DFT results

Ba2SnTiO6 (space group Fm-3m), gallium substituting for titanium (GaTi), 1 in 4 by MS1 → computed widest band gap in the vicinity of the Fermi level 2.946 eV, computed HOMO-LUMO energy gap ΔE_HL 0.000 eV
Fr2AgGaF6 (space group Fm-3m) by HSE06 → computed widest band gap in the vicinity of the Fermi level 4.793 eV, computed HOMO-LUMO energy gap ΔE_HL 4.793 eV
ThNF (space group R-3m) by r2SCAN → computed widest band gap in the vicinity of the Fermi level 2.582 eV, computed HOMO-LUMO energy gap ΔE_HL 2.582 eV; vs expt.: band gap = 3.0 eV (approximate experimental value)
BaIn2Ir4Sn4 (space group I-42m), lead substituting for tin (PbSn), 1 in 12 by HSE06 → computed widest band gap in the vicinity of the Fermi level 0.343 eV, computed HOMO-LUMO energy gap ΔE_HL 0.343 eV
Ga3Al5PAs7 (space group Pm), neutral arsenic monovacancy (VAs) (site 7 of 7), 32-atom cell by HSE06 → computed widest band gap in the vicinity of the Fermi level 0.783 eV, computed HOMO-LUMO energy gap ΔE_HL 0.000 eV
SnGe7Si4 (space group Pm) by HSE06 → computed widest band gap in the vicinity of the Fermi level 0.654 eV, computed HOMO-LUMO energy gap ΔE_HL 0.654 eV
Cs3IrO4 (space group I4/mmm), platinum substituting for iridium (PtIr), 1 in 4 by HISS → computed widest band gap in the vicinity of the Fermi level 2.231 eV, computed HOMO-LUMO energy gap ΔE_HL 2.231 eV, total spin moment m_s of the cell 9 μB, highest spin moment of any atom 1.089 μB
KInSbH (space group R3m), neutral potassium monovacancy (VK), 52-atom cell by HSE06 → computed widest band gap in the vicinity of the Fermi level 1.421 eV, computed HOMO-LUMO energy gap ΔE_HL 0.000 eV
Cu2CdSiS4 (space group Pmn21), Sn substituting for S (site 2 of 3), 1 in 16 by LDA (remark: doubtful) → computed widest band gap in the vicinity of the Fermi level 0.208 eV; vs expt.: undoped Cu2CdSiS4 (wurtz-stannite, Pmn21): band gap = 2.45 eV (300 K, indirect)
In2S2Se (space group I41md), P substituting for S, 1 in 16 by HSE06 → computed widest band gap in the vicinity of the Fermi level 1.613 eV, computed HOMO-LUMO energy gap ΔE_HL 1.613 eV, total spin moment m_s of the cell 1 μB, highest spin moment of any atom 0.476 μB
AlB4P3As2 (space group R3m), neutral aluminum-on-boron antisite (AlB) (site 4 of 4), 70-atom cell by HSE06 → computed widest band gap in the vicinity of the Fermi level 1.040 eV, computed HOMO-LUMO energy gap ΔE_HL 1.040 eV
Ga3Al4As7 (space group I-4m2) by r2SCAN+rVV10+SOC → computed widest band gap in the vicinity of the Fermi level 1.551 eV, computed HOMO-LUMO energy gap ΔE_HL 1.551 eV
K2NaInBr4 (space group P2/m), Pb substituting for In, 1 in 4 by DD-r2SCANH (remark: doubtful) → computed widest band gap in the vicinity of the Fermi level 2.853 eV
PbCdS2 (space group Cm), bismuth substituting for lead (BiPb) (site 2 of 3), 16.7% Bi by PBEsol → computed widest band gap in the vicinity of the Fermi level 0.736 eV, computed HOMO-LUMO energy gap ΔE_HL 0.000 eV
NaAgV2O4F4 (space group P2/c) by HLE16 → computed widest band gap in the vicinity of the Fermi level 2.190 eV, computed HOMO-LUMO energy gap ΔE_HL 2.190 eV
Ga5Al3P8 (space group Pm), neutral Al vacancy (site 1 of 3), 32-atom cell by HSE06 → computed widest band gap in the vicinity of the Fermi level 1.197 eV
Ca3MgO4 (space group Cmmm), sulfur substituting for oxygen (SO) (next to 5 Ca and 1 Mg), 1 in 16 by B3PW91 → computed widest band gap in the vicinity of the Fermi level 5.354 eV, computed HOMO-LUMO energy gap ΔE_HL 5.354 eV
EuFCl (space group P4/nmm), Br substituting for Cl, 1 in 8 by r2SCAN0 → computed widest band gap in the vicinity of the Fermi level 3.682 eV, computed HOMO-LUMO energy gap ΔE_HL 3.682 eV, total spin moment m_s of the cell 56 μB, highest spin moment of any atom 6.665 μB
InGaAlSb3 (space group Pm), neutral indium monovacancy (VIn) (site 1 of 2), 48-atom cell by HSE06 → computed widest band gap in the vicinity of the Fermi level 0.523 eV, computed HOMO-LUMO energy gap ΔE_HL 0.000 eV
YSc2In3N6 (space group Pmmm), Si substituting for N (next to 4 In and 2 Sc), 1 in 24 by revPBE0 (remark: doubtful) → computed widest band gap in the vicinity of the Fermi level 0.969 eV, computed HOMO-LUMO energy gap ΔE_HL 0.969 eV
Ca2Ta2O7 (space group Fd-3m), Zn substituting for Ca, 1 in 8 by GW (G0W0 from HSE06) → computed widest band gap in the vicinity of the Fermi level 4.870 eV, computed HOMO-LUMO energy gap ΔE_HL 4.870 eV
wolframite-type NiMoO4, iron substituting for molybdenum (FeMo), 1 in 4 by HISS (remark: not the ground state; doubtful) → computed widest band gap in the vicinity of the Fermi level 1.214 eV; vs expt.: undoped NiMoO4 (P2/c): band gap = 1.7 eV (polycrystal, 295 K, optical reflectance edge)
In2Si2O7 (space group C2/m), Ti substituting for Si, 1 in 6 by HSE06 → computed widest band gap in the vicinity of the Fermi level 4.715 eV, computed HOMO-LUMO energy gap ΔE_HL 4.715 eV
HfZrS2Se2 (space group P3m1) by v2-sregTM → computed widest band gap in the vicinity of the Fermi level 0.781 eV, computed HOMO-LUMO energy gap ΔE_HL 0.781 eV